Calculated properties

WGe2 (I4/mmm) | LDA | calculated band gap 0.0 eV
tetragonal SnSiO4 (No. 119) | WC | calculated band gap 2.2 eV
tetragonal IrRh2Ga3 (No. 123) | r²SCAN-L | calculated band gap 0.0 eV
CaCdO2 (P4/mmm), 1 + 1 superlattice | evGW0@r²SCAN | calculated band gap 1.6 eV [expt.: Cd0.5Ca0.5O (alloy, Fm-3m): optical gap = 2.83 eV]
orthorhombic PrFeSi2 (No. 63) | PBEsol+DMFT (remark: 4f levels left out) | calculated band gap 0.0 eV
tetragonal Zr8NiPtAlGa (No. 89), 1 + 1 superlattice | HSE | calculated band gap 0.0 eV
hexagonal YPt2Ge (No. 194) | SCAN+rVV10 | calculated band gap 0.0 eV
trigonal Sc2BiSb (No. 156), 2 + 2 superlattice | HSE | calculated band gap 0.0 eV
orthorhombic LaPdGa2 (No. 63) | r²SCAN-L | calculated band gap 0.0 eV
tetragonal SrFeCoP2 (No. 119) | HSE03 | calculated band gap 0.0 eV
CuAsSe (Pnma) | LDA | calculated band gap 0.0 eV
monoclinic CsGdSeS (No. 13), 2 + 2 superlattice | r²SCAN | calculated band gap 2.0 eV